Calculations on a neutral sulfur monovacancy in SnTaS2 in P63/mmc, #194 (S-rich) with r2SCAN+rVV10 yield a formation energy of 3.70 eV. With PBEsol, we obtain for MgO in Fm-3m, #225 a mass per unit volume of 3.58 g/cm^3. As measured, it has a density of 3.6 g/cm³ (periclase, cubic). With r2SCAN, we obtain for InAlSe2 in I4/mcm, #140 a mass per unit volume of 4.78 g/cm^3, a formation energy with respect to competing phases of 49 meV atom⁻¹ and a crystal binding energy relative to isolated atoms of 3.56 eV per atom. With PBEsol, we obtain for C: diamond with 1 B and 1 S added, and 4 C removed, structure 3f6c4f a total energy change from the initial state of 0.24 eV. Calculations on Zr2Pb(001) in I4/mmm, #139 with r2SCAN yield a γ_surf of 1.08 J/m^2. With r2SCAN+rVV10, we obtain for YRhTe(210) in F-43m, #216 a γ_surf of 1.32 J/m^2. With r2SCAN+rVV10, we obtain for TaCoGe in F-43m, #216 a mass per unit volume of 11.52 g/cm^3, a formation energy with respect to competing phases of -187 meV atom⁻¹ and a crystal binding energy relative to isolated atoms of 6.28 eV per atom. With HSE06, we obtain for chalcopyrite ZnGeAs2 a calculated band-gap energy of 1.12 eV. Measurements on ZnGeAs2 (I-42d) find a band gap of 1.15 eV.